Computed values

| compound | symmetry | system | lab value | theory | remark | result |
|---|---|---|---|---|---|---|
| Co3PtSi4 | No. 146 | constrained to the Co3NiSi4 lattice | - | r2SCAN | - | density of states N(E) averaged over approximately EF ± 0.2 eV 0.392 states/eV per atom |
| Au2Ag | No. 71 | - | - | optB88-vdW | - | density of states N(E) averaged over approximately EF ± 0.2 eV 0.270 states/eV per atom; mean magnitude of the group velocity on the Fermi surface 12.01 10⁵ m/s |
| LiZrCu4 | No. 216 | +3% [110]/[001] shear strain | - | PBEsol | - | density of states N(E) averaged over approximately EF ± 0.2 eV 0.589 states/eV per atom; ΔE vs. the undeformed cell 2.511 meV atom⁻¹; shear stress component 1.999 GPa |
| Hf3TaC4 | Pmmm | - | - | HSE06 | - | density of states N(E) averaged over approximately EF ± 0.2 eV 0.140 states/eV per atom |
| NiCu3Al2 | No. 65 | - | - | r2SCAN | - | density of states N(E) averaged over approximately EF ± 0.2 eV 0.355 states/eV per atom |
| LaAu4In | No. 216 | constrained to the LaCu4In lattice | - | r2SCAN | - | density of states N(E) averaged over approximately EF ± 0.2 eV 0.261 states/eV per atom |
| Ga3BN3As | P3m1 | - | - | PBEsol | - | density of states N(E) averaged over approximately EF ± 0.2 eV 0.125 states/eV per atom |
| D03 Fe3Ga | Fm-3m | - | ordered moment 1.7 μB (for Fe) | r2SCAN | - | density of states N(E) averaged over approximately EF ± 0.2 eV 0.943 states/eV per atom; mean magnitude of the group velocity on the Fermi surface 2.912 10⁵ m/s; spin polarisation near the Fermi level -65.29 %; maximum local spin moment 2.724 μB |
| TiMnTe4 | P-3m1 | - | - | MN15-L | - | density of states N(E) averaged over approximately EF ± 0.2 eV 0.433 states/eV per atom; spin polarisation near the Fermi level 76.61 %; maximum local spin moment 4.143 μB |
| Mn3Pt2 | No. 123 | ε_[100] = -1%, uniaxial | - | PBEsol | not the ground state; doubtful | density of states N(E) averaged over approximately EF ± 0.2 eV 0.847 states/eV per atom; spin polarisation near the Fermi level 16.18 %; maximum local spin moment 3.704 μB; ΔE vs. the undeformed cell 1.028 meV atom⁻¹; axial stress under uniaxial loading (tensile positive) -1.730 GPa |
| ScIr2Al3 | No. 191 | constrained to the YIr2Al3 lattice | - | BLYP | - | density of states N(E) averaged over approximately EF ± 0.2 eV 0.598 states/eV per atom |
| Ta2NiIrPt2Zn2 | No. 21 | (001)-plane biaxial strain: +0.8% | - | r2SCAN | - | density of states N(E) averaged over approximately EF ± 0.2 eV 0.588 states/eV per atom; ΔE vs. the undeformed cell 2.367 meV atom⁻¹; average in-plane stress (tensile positive) 3.242 GPa |
| Al2Y | No. 139 | - | - | PBEsol | - | density of states N(E) averaged over approximately EF ± 0.2 eV 0.690 states/eV per atom; mean magnitude of the group velocity on the Fermi surface 5.284 10⁵ m/s; isotropically averaged Drude plasma energy 6.071 eV; basal-plane Drude plasma energy ħω_p 6.913 eV; direction-averaged resistivity scaling figure of merit (ρ0λ) 10.34 10⁻¹⁶ Ω m²; ρ0λ within the basal plane 8.489 10⁻¹⁶ Ω m² |
| AlHf4N4 | No. 87 | - | - | HSE06 | - | density of states N(E) averaged over approximately EF ± 0.2 eV 0.358 states/eV per atom |
| Mn2Ge | No. 194 | +1% biaxial strain in (0001), no Poisson relaxation | - | r2SCAN+SOC | - | density of states N(E) averaged over approximately EF ± 0.2 eV 0.562 states/eV per atom; maximum local spin moment 3.455 μB; max. abs. orbital moment on a single atom 0.014 μB |
| FePt2Ni | No. 123 | +1% biaxial strain in (001), no Poisson relaxation | - | r2SCAN+rVV10 | - | density of states N(E) averaged over approximately EF ± 0.2 eV 0.607 states/eV per atom; mean magnitude of the group velocity on the Fermi surface 4.196 10⁵ m/s; spin polarisation near the Fermi level -54.91 %; maximum local spin moment 3.463 μB |
| Ga2NP | No. 156 | (10-10)-plane biaxial strain: +2.4% | - | PBEsol | doubtful: the average over energy may be far from the value at the Fermi level itself, and can even change the other way | density of states N(E) averaged over approximately EF ± 0.2 eV 0.084 states/eV per atom |
| WVN | No. 156 | - | - | HSE06 | - | density of states N(E) averaged over approximately EF ± 0.2 eV 0.527 states/eV per atom; mean magnitude of the group velocity on the Fermi surface 6.141 10⁵ m/s; arithmetic mean of the Voigt and Reuss shear moduli 138.6 GPa; isotropic Young's modulus in the Voigt–Reuss–Hill (VRH) scheme 363.1 GPa; single-crystal elastic constant C11 517.5 GPa; single-crystal elastic constant C12 173.8 GPa |
| Hf2GaSb3 | No. 115 | at 6 GPa | - | r2SCAN | - | density of states N(E) averaged over approximately EF ± 0.2 eV 0.315 states/eV per atom |
| Ta2Al | No. 69 | - | - | N12 | - | density of states N(E) averaged over approximately EF ± 0.2 eV 0.678 states/eV per atom; mean magnitude of the group velocity on the Fermi surface 4.497 10⁵ m/s; isotropically averaged Drude plasma energy 5.549 eV; direction-averaged resistivity scaling figure of merit (ρ0λ) 9.536 10⁻¹⁶ Ω m² |
| Nb5VMo2 | No. 5 | ε_[100] = -4.5%, uniaxial | - | mBEEF | - | density of states N(E) averaged over approximately EF ± 0.2 eV 0.913 states/eV per atom; ΔE vs. the undeformed cell 18.00 meV atom⁻¹; axial stress under uniaxial loading (tensile positive) -9.293 GPa |
| Ca2AuGa | Fm-3m | - | - | PBEsol+D3 | - | density of states N(E) averaged over approximately EF ± 0.2 eV 0.523 states/eV per atom; mean magnitude of the group velocity on the Fermi surface 7.909 10⁵ m/s |
| WPtAl | No. 129 | - | - | r2SCAN | - | density of states N(E) averaged over approximately EF ± 0.2 eV 0.392 states/eV per atom; isotropically averaged Drude plasma energy 5.417 eV; basal-plane Drude plasma energy ħω_p 6.136 eV; direction-averaged resistivity scaling figure of merit (ρ0λ) 12.50 10⁻¹⁶ Ω m²; ρ0λ within the basal plane 9.692 10⁻¹⁶ Ω m²; out-of-plane (c-axis) ρλ product 29.73 10⁻¹⁶ Ω m² |
| SnSTe | No. 12 | (100)-plane biaxial strain: +0.8% | - | rVV10 | - | density of states N(E) averaged over approximately EF ± 0.2 eV 0.363 states/eV per atom; ΔE vs. the undeformed cell 0.900 meV atom⁻¹; average in-plane stress (tensile positive) 0.536 GPa |